First-principles data

formula, space group, system, functional, theoretical bandgap [eV], experiment
PbReO3, P63mc, -, PW91, 0.00, -
orthorhombic tridymite (SiO2), #20, "+2% uniaxial strain along [001], other dimensions held", HSE06@PBE, 7.24, unstrained SiO2 (phase not stated): band gap 9.0 eV (300 K)
NbWMo2Se8, #25, -, r2SCAN meta-GGA, 0.00, -
SrPbAsI, Pmm2, at 1.5 GPa, HSE06 hybrid DFT, 0.65, -
Ta3VO10, #6, -, HSE06 hybrid DFT, 2.96, -
MgZnO2, P3m1, +0.8% uniaxial strain along [0001], HSE06@PBE, 3.44, "MgZnO2 (alloy, P63mc): band gap 4.5 eV (film)"
InGa2AlO6, R3, "+2% uniaxial strain along [0001], other dimensions held", mBJ, 4.18, -
CoNiPI, P3m1, -, rSCAN, 0.00, -